Simulation summary

We ran DFT-PBE on Sc2O2S in I4/mmm and found that its mass density is 3.597 g/cm³, its average nearest-neighbor distance ⟨dNN⟩ is 2.266 angstrom, its cell parameter a is 3.569 angstrom, its unit-cell parameter c is 11.16 angstrom and its S-site bond length averaged over the 22 nearest neighbours is 3.319 angstrom.
We ran DFT-PBEsol on rhombohedral Al5P4As in #160 and found that its mass density is 2.651 g/cm³, its average nearest-neighbor distance ⟨dNN⟩ is 2.374 angstrom, its cell parameter a is 3.895 angstrom, its unit-cell parameter c is 47.72 angstrom and its Al-site bond length averaged over the 4 nearest neighbours is 2.386 angstrom.
We ran PBE+D3(BJ) on rhombohedral AuInI4 in #166 and found that its mass density is 6.764 g/cm³, its average nearest-neighbor distance ⟨dNN⟩ is 3.009 angstrom, its cell parameter a is 4.214 angstrom, its unit-cell parameter c is 78.48 angstrom and its Au-site bond length averaged over the 6 nearest neighbours is 2.926 angstrom.
When MoB2 (P6/mmm) is measured, the density is 7.78 g/cm³ (hexagonal, theoretical density) and a = 3.05 Å (AlB2 (C32) type, boron-deficient, near 70 at.% B, X-ray diffraction). When α-molybdenum diboride is calculated with DFT-PBE, the mass density is 7.397 g/cm³, the average nearest-neighbor distance ⟨dNN⟩ is 1.969 angstrom, the cell parameter a is 3.026 angstrom, the unit-cell parameter c is 3.329 angstrom and the Mo-site bond length averaged over the 12 nearest neighbours is 2.413 angstrom.
When AuAsP2Se7 in C2 is calculated with DFT-PBEsol, the mass density is 5.053 g/cm³, the average nearest-neighbor distance ⟨dNN⟩ is 2.248 angstrom, the cell parameter a is 8.325 angstrom, the unit cell dimension b is 11.71 angstrom, the unit-cell parameter c is 6.260 angstrom and the conventional unit-cell parameter β is 107.3 degrees.
We ran rVV10 on monoclinic WMo3Se12 in #6 and found that its mass density is 5.293 g/cm³, its average nearest-neighbor distance ⟨dNN⟩ is 2.369 angstrom, its cell parameter a is 6.687 angstrom, its unit cell dimension b is 4.759 angstrom, its unit-cell parameter c is 13.99 angstrom and its conventional unit-cell parameter β is 90.14 degrees.
In the lab, ZrS3 (P21/m) shows a density of 3.82 g/cm³ and a = 5.124, b = 3.624, c = 8.98 Å (diffraction, on the paper's own axes). We ran r2SCAN+D3(BJ) on ZrS3 in P21/m and found that its mass density is 3.745 g/cm³, its average nearest-neighbor distance ⟨dNN⟩ is 2.332 angstrom, its cell parameter a is 5.134 angstrom, its unit cell dimension b is 3.633 angstrom, its conventional unit-cell parameter β is 97.25 degrees and its Zr-site bond length averaged over the 8 nearest neighbours is 2.636 angstrom.
When In2AlN2Sb in P3m1 is calculated with DFT-PBEsol, the mass density is 6.282 g/cm³, the average nearest-neighbor distance ⟨dNN⟩ is 2.144 angstrom, the cell parameter a is 3.257 angstrom, the unit-cell parameter c is 11.69 angstrom and the N-site bond length averaged over the 4 nearest neighbours is 2.030 angstrom.